Computed values

We ran r²SCAN on cesium manganese fluoride (CsMn2F5) [Pmmm] and found that its formation energy is -2.89 eV per atom.
As measured, HfO2 (monoclinic, P21/c) has a cohesive energy of 7.81 eV per atom (atomization enthalpy at 298 K, thermochemical cycle). As measured, HfO2 (tetragonal, P42/nmc) has a density of 10.01 g/cm³ (high-temperature phase). When ferroelectric orthorhombic HfO2 is calculated with r²SCAN, the density is 10.47 g/cm³ and the cohesive energy is 7.80 eV/atom.
We ran PBEsol+DMFT at 600 K, paramagnetic on AlCrO3 [R3c] (double counting: following, kelvin: 600) and found that its paramagnet's gap by DMFT is 3.2 eV, its paramagnet's largest lasting local moment along one axis by DMFT is 2.9 μB and its largest instantaneous local moment along one axis by DMFT is 3.08 μB.
We ran r²SCAN on lanthanum antimonide (LaSb2) [Cmce] and found that its bulk modulus is 55 GPa.
We ran a study of an altermagnet's splitting in HSE06 (with r2SCAN+U's k-mesh correction) on manganese iron oxide (MnFeO3) [C2] (remark: from a coarse k-mesh) and found that its mean altermagnetic splitting in HSE06 is 0.058 eV.
We ran r²SCAN on Ba2HgGe [Fm-3m] and found that its density is 6.62 g/cm³, its energy above competing phases is 15 meV/atom, its cohesive energy is 2.74 eV/atom and its states at Fermi level is 0.041 per eV per atom.
We ran r²SCAN on KNaGeF6 [P4/nmm] and found that its density is 3.01 g/cm³ and its cohesive energy is 4.19 eV/atom.
We ran HSE on intermetallic KYPdSn [F-43m] and found that its calculated least direct gap is 1.23 eV.
We ran r2SCAN+rVV10 on CdSiAs2 [C222] and found that its volume is 23.6 Å³ per atom.
We ran r2SCAN+D4 on P2O2NH7 [P1] and found that its magnetic moment is 0.00 μB per atom.
When lithium palladium bromide (Li6PdBr8) [I4/mmm] (nonmagnetic calculation) is calculated with r2SCAN+rVV10, the volume is 21.4 Å³ per atom.
We ran r²SCAN on NaMn3AsTe2 [P21/m] and found that its magnetic moment is 0.00 μB per atom.
When rhenium aluminum silicide (ReAlSi) [I4mm] is calculated with GGA-PBE, the magnetic moment is 0.00 μB per atom.
In the lab, B2O3 (phase not stated) shows a formation enthalpy of -1264 kJ/mol, or -2.62 eV/atom (298 K). We ran r²SCAN on B2O3-II and found that its formation energy is -2.53 eV per atom.
When TaBS [R-3m] is calculated with r2SCAN+rVV10, the volume is 14.0 Å³ per atom.
When sodium copper manganese oxide (Na2Cu2Mn3O10) [C2/m] is calculated with r2SCAN+U (remark: the magnetic order is undecided), the largest atomic moment is 2.67 μB, the magnetisation is 0.29 T and the lead of parallel spins over the best other order is -22 meV per magnetic atom.
We ran r²SCAN on intermetallic Ca5PdSn2 [Fmmm] and found that its magnetic moment is 0.07 μB per atom.
When intermetallic Hf2Pd2In [P42/mnm] is calculated with GGA-PBE, the magnetic moment is 0.00 μB per atom.
We ran r²SCAN on strontium manganese copper arsenide (SrMnCuAs2) [I-4m2] and found that its largest atomic moment is 3.80 μB, its magnetisation is 0.45 T, its size of the spin polarisation at Fermi level is 100 % and its lead of parallel spins over the best other order is 81 meV per magnetic atom.
We ran r²SCAN on intermetallic LiYCo4 [F-43m] and found that its formation energy is -0.01 eV per atom.
In experiments on Mn3WO6 (R3), the ordered moment is 4.2 μB (Ni3TeO6-type, for Mn, 5 K, neutron powder diffraction). We ran r2SCAN+U on manganese tungsten oxide (Mn3WO6) [R3] and found that its largest atomic moment is 4.19 μB, its magnetisation is 0.51 T and its lead of parallel spins over the best other order is -33 meV per magnetic atom.
When Li2IBr [R3] is calculated with GGA-PBE, the shear modulus is 2.6 GPa and the Young's modulus is 7 GPa.
When BaTe2O7 [P2/c] is calculated with r²SCAN, the magnetic moment is 0.00 μB per atom.
Experiment gives LiBr (Fm-3m) a volume of 20.81 Å³/atom (diffraction). When zincblende LiBr is calculated with r²SCAN, the volume is 25.0 Å³ per atom.